Computed values

Mn2CrVO8 (Immm, orthorhombic) | r2SCAN+U | maximum magnetic moment on an individual atom 2.54 μB | saturation magnetic polarisation Js 0.00 T | energy advantage of parallel spin alignment over the best alternative arrangement -20 meV per magnetic atom
Ba2HfReO6 (P4/mmm, tetragonal) | DFT (r2SCAN) | maximum magnetic moment on an individual atom 1.27 μB | saturation magnetic polarisation Js 0.23 T
ScCrSi (P4/nmm, tetragonal) | DFT (r2SCAN) | maximum magnetic moment on an individual atom 2.97 μB | saturation magnetic polarisation Js 0.00 T | unsigned degree of spin polarisation at EF 0.0 % | energy advantage of parallel spin alignment over the best alternative arrangement -433.9 meV per magnetic atom
Ba12Mg3Ir2 (Immm) | DFT (r2SCAN) | maximum magnetic moment on an individual atom 0.08 μB | saturation magnetic polarisation Js 0.05 T | unsigned degree of spin polarisation at EF 20 % | energy advantage of parallel spin alignment over the best alternative arrangement 10 meV per magnetic atom
LaCu2Pd4O8 (I4/mmm) | DFT (r2SCAN) (remark: the magnetic order is undecided) | maximum magnetic moment on an individual atom 0.36 μB | saturation magnetic polarisation Js 0.05 T | unsigned degree of spin polarisation at EF 100 % | energy advantage of parallel spin alignment over the best alternative arrangement 3 meV per magnetic atom
Rb7Fe2F11 (C2/c, monoclinic) | r2SCAN+U | maximum magnetic moment on an individual atom 3.45 μB | saturation magnetic polarisation Js 0.00 T | energy advantage of parallel spin alignment over the best alternative arrangement -58 meV per magnetic atom
CuMnF4 (P-1) | r2SCAN+rVV10 | maximum magnetic moment on an individual atom 4.08 μB | saturation magnetic polarisation Js 0.00 T | energy advantage of parallel spin alignment over the best alternative arrangement -35 meV per magnetic atom
ZnNi2WO6 (R3, rhombohedral) | r2SCAN+U | maximum magnetic moment on an individual atom 1.68 μB | saturation magnetic polarisation Js 0.00 T | energy advantage of parallel spin alignment over the best alternative arrangement -15 meV per magnetic atom
Cr5O8 (C2) | r2SCAN+U (remark: the magnetic order is undecided) | maximum magnetic moment on an individual atom 2.39 μB | saturation magnetic polarisation Js 0.00 T | unsigned degree of spin polarisation at EF 0.0 % | energy advantage of parallel spin alignment over the best alternative arrangement -9 meV per magnetic atom
Cu5Ni3O8 (R-3m, rhombohedral) | DFT (r2SCAN) | maximum magnetic moment on an individual atom 1.06 μB | saturation magnetic polarisation Js 0.07 T | unsigned degree of spin polarisation at EF 99 % | energy advantage of parallel spin alignment over the best alternative arrangement -31 meV per magnetic atom
Na3MnGaO3F2 (P3m1, trigonal) | r2SCAN+U | maximum magnetic moment on an individual atom 3.89 μB | saturation magnetic polarisation Js 0.00 T | energy advantage of parallel spin alignment over the best alternative arrangement -212 meV per magnetic atom
Mn3Ni8Cu2Ga3 (P4/mmm, tetragonal) | DFT (r2SCAN) | maximum magnetic moment on an individual atom 3.63 μB | saturation magnetic polarisation Js 0.88 T | unsigned degree of spin polarisation at EF 7 % | energy advantage of parallel spin alignment over the best alternative arrangement 56.9 meV per magnetic atom
Fe2O(PO4) (I41md, tetragonal) | hybrid DFT (HSE06) | maximum magnetic moment on an individual atom 3.81 μB | saturation magnetic polarisation Js 0.00 T | energy advantage of parallel spin alignment over the best alternative arrangement -51 meV per magnetic atom [experimental value: Fe2O(PO4) (Pnma): ordered moment 4.22 μB (for Fe, the larger of two iron sites, at 12.1 K)]
Sr4MnO5 (Pmn21, orthorhombic) | DFT (r2SCAN) | maximum magnetic moment on an individual atom 3.83 μB | saturation magnetic polarisation Js 0.00 T | energy advantage of parallel spin alignment over the best alternative arrangement -136 meV per magnetic atom
YNbCo4Sn2 (P4/mmm, tetragonal) | DFT (r2SCAN) | maximum magnetic moment on an individual atom 1.24 μB | saturation magnetic polarisation Js 0.37 T | unsigned degree of spin polarisation at EF 100 % | energy advantage of parallel spin alignment over the best alternative arrangement 27 meV per magnetic atom
CoAuGa3 (P4/nmm, tetragonal) | DFT (r2SCAN) | maximum magnetic moment on an individual atom 0.87 μB | saturation magnetic polarisation Js 0.11 T | unsigned degree of spin polarisation at EF 2 % | energy advantage of parallel spin alignment over the best alternative arrangement 11.1 meV per magnetic atom
Fe3Br2Cl4 (P31m, trigonal) | r2SCAN+rVV10 | maximum magnetic moment on an individual atom 3.50 μB | saturation magnetic polarisation Js 0.00 T | energy advantage of parallel spin alignment over the best alternative arrangement -8 meV per magnetic atom
Cs2MoCl4 (P4/mmm, tetragonal) | r2SCAN+U+rVV10 | maximum magnetic moment on an individual atom 2.68 μB | saturation magnetic polarisation Js 0.00 T | energy advantage of parallel spin alignment over the best alternative arrangement -41 meV per magnetic atom
Eu2Ir5P2 (R-3m, rhombohedral) | DFT (r2SCAN) | maximum magnetic moment on an individual atom 6.73 μB | saturation magnetic polarisation Js 1.02 T | unsigned degree of spin polarisation at EF 54 % | energy advantage of parallel spin alignment over the best alternative arrangement 6 meV per magnetic atom
UIrO6 (R-3, rhombohedral) | DFT (r2SCAN) | maximum magnetic moment on an individual atom 0.89 μB | saturation magnetic polarisation Js 0.00 T | unsigned degree of spin polarisation at EF 0.0 % | energy advantage of parallel spin alignment over the best alternative arrangement -127 meV per magnetic atom
Rb2KFeF5 (Pmm2) | hybrid DFT (HSE06) | maximum magnetic moment on an individual atom 3.46 μB | saturation magnetic polarisation Js 0.00 T | energy advantage of parallel spin alignment over the best alternative arrangement -27 meV per magnetic atom
Mn(OH)F2 (Imm2, orthorhombic) | r2SCAN+U+rVV10 | maximum magnetic moment on an individual atom 3.30 μB | saturation magnetic polarisation Js 0.00 T
CrIBr2 (P-1, triclinic) | r2SCAN+rVV10 | maximum magnetic moment on an individual atom 2.89 μB | saturation magnetic polarisation Js 0.30 T | energy advantage of parallel spin alignment over the best alternative arrangement 1 meV per magnetic atom
Be2MnO3 (Cc, monoclinic) | DFT (r2SCAN) | maximum magnetic moment on an individual atom 3.79 μB | saturation magnetic polarisation Js 0.00 T | energy advantage of parallel spin alignment over the best alternative arrangement -223 meV per magnetic atom
NiPtCl6 (R-3, rhombohedral) | DFT (PBE) | maximum magnetic moment on an individual atom 1.36 μB | saturation magnetic polarisation Js 0.00 T | energy advantage of parallel spin alignment over the best alternative arrangement -3 meV per magnetic atom
V2Mn4AlAs (P4/mmm) | DFT (r2SCAN) | maximum magnetic moment on an individual atom 3.50 μB | saturation magnetic polarisation Js 0.99 T | unsigned degree of spin polarisation at EF 6 %
Ag7O8(O2) (R-3m) | DFT (r2SCAN) | maximum magnetic moment on an individual atom 0.51 μB | saturation magnetic polarisation Js 0.08 T | unsigned degree of spin polarisation at EF 31 % | energy advantage of parallel spin alignment over the best alternative arrangement 4 meV per magnetic atom
FeO (C2/c, monoclinic) | r2SCAN+U | maximum magnetic moment on an individual atom 3.39 μB | saturation magnetic polarisation Js 0.00 T | energy advantage of parallel spin alignment over the best alternative arrangement -54 meV per magnetic atom [experimental value: FeO (Fm-3m): ordered moment 4.03 μB (for Fe, for the composition Fe₀.₉₉O, at 8 K, by neutron diffraction, on a powder)]
CsMoF4 (P2/m, monoclinic) | DFT (r2SCAN) | maximum magnetic moment on an individual atom 1.13 μB | saturation magnetic polarisation Js 0.00 T | energy advantage of parallel spin alignment over the best alternative arrangement -214.5 meV per magnetic atom
Rb3TaMn2As4 (Cm, monoclinic) | r2SCAN+rVV10 | maximum magnetic moment on an individual atom 4.16 μB | saturation magnetic polarisation Js 0.00 T | energy advantage of parallel spin alignment over the best alternative arrangement -68.2 meV per magnetic atom
EuPtSb (F-43m, cubic) | DFT (r2SCAN) | maximum magnetic moment on an individual atom 6.57 μB | saturation magnetic polarisation Js 0.00 T | unsigned degree of spin polarisation at EF 0.0 % | energy advantage of parallel spin alignment over the best alternative arrangement -20 meV per magnetic atom
GdNi (P63/mmc) | DFT (PBE) | maximum magnetic moment on an individual atom 6.99 μB | saturation magnetic polarisation Js 1.94 T | unsigned degree of spin polarisation at EF 17 % | energy advantage of parallel spin alignment over the best alternative arrangement 2.9 meV per magnetic atom [experimental value: GdNi (Cmcm): saturation moment per atom 3.7 μB (bulk magnetization)]